DFT results

LiMnPO$_5$ in P$\bar{1}$, neutral O-site vacancy (site 4 of 5), simulation box of 32 atoms by HSE06 hybrid DFT -> avg. 1NN radial relaxation around the defect (+ outward, − inward) 0.836 Å, largest displacement of a host atom 0.856 Å
In7AlSb8 in P1, neutral Sb vacancy (site 4 of 8), 32-atom cell, from the pure elements by optPBE-vdW (remark: doubtful: it includes the strain energy of another functional's geometry) -> defect formation enthalpy ΔH$_f$ 2.04 eV
Zr$_5$Te$_4$ in I4/m, Zr-site Y (12-fold site), 1 of 15 replaced by r2SCAN+rVV10 -> density of states N(E) averaged over approximately E$_F$ ± 0.4 eV 0.680 states/eV per atom
NbRh in P2/m, Rh-site Au (site 2 of 2), 1 of 12 replaced by r2SCAN meta-GGA -> cell parameter a 4.882 Å, lattice parameter b 2.839 Å, unit-cell edge length c 7.018 Å, average distance from the dopant site to its 12 nearest neighbors 2.864 Å, change in average atomic volume 0.742 %
Rb$_5$H$_3$Cl$_2$ in C2/m, (100) surface plane, film 12.5 angstroms in thickness by DFT (PBEsol) -> valence band maximum below the vacuum level 3.48 eV
Pd$_2$GeO$_6$ in C2/m, freestanding sheet, 3 ML by HSEsol -> calculated E$_g$^dir 3.232 eV, hole effective mass m$_h$* harmonically averaged over directions 2.202 m_0
MgTaGe, film with its surfaces parallel to the (001) planes, thickness ≈ 14 Å, indices referred to the ordered cell, In substituted for the outermost Mg by optB88-vdW -> vacuum work function 4.70 eV
Ta$_2$MoN$_3$ in Pmc2$_1$ by r2SCAN meta-GGA -> cell parameter a 2.892 Å, lattice parameter b 8.934 Å, unit-cell edge length c 5.200 Å, density ρ 12.36 g/cm^3, mean nearest-neighbor separation 2.060 Å, minimum atomic pair distance r$_{min}$ 1.998 Å
Ba4SrInGa5 in P-6m2, Si substituting for Ga (3-fold site), 1 in 20 by DFT (PBEsol) -> density of states N(E) averaged over approximately E$_F$ ± 0.4 eV 0.598 states/eV per atom
Au4Ag4Sn in I4/mmm, (110) surface, 12.6 Å film by HSE12s (remark: doubtful: it includes the strain energy of another functional's geometry) -> surface energy 0.94 J/m²
Ag$_2$CdGeSe$_2$Te$_2$ in Fmm2, (110) surface plane, film 15.3 angstroms in thickness by DFT (PBEsol) -> mean nearest-neighbor separation 2.548 Å, separation of the film's two opposite outermost atomic planes 15.49 Å, minimum atomic pair distance r$_{min}$ 2.390 Å
Hf$_2$Mo$_3$Ge$_4$ in P2$_1$/c, Ge-site As (next to 1 Ge, 3 Hf and 5 Mo), 1 of 16 replaced by PET-MAD-S 1.6 (machine-learned potential) -> substitution energy E$_{sub}$ -0.07 eV
FeIr$_2$ in P$\bar{3}$m1, (11$\bar{2}$0) surface plane, film 5.3 angstroms in thickness by PBEsol+DMFT -> largest persistent d-electron local moment in the paramagnet 2.717 Bohr magnetons, max. d-shell μ$_{inst}$ 2.912 Bohr magnetons
calcite-type ScBO3 in R-3c by SCAN+rVV10 -> average volume per atom 10.0 Å³ per atom; vs expt.: volume 9.93 Å³/atom (diffraction)
Zr$_3$Ti$_2$NbSn$_2$Pb in Amm2 by HSE03+SOC -> density of states N(E) averaged over approximately E$_F$ ± 0.4 eV 0.502 states/eV per atom
In$_5$AlN$_6$ in P3m1 by TPSS -> calculated E$_{LUMO}$ − E$_{HOMO}$ 0.000 eV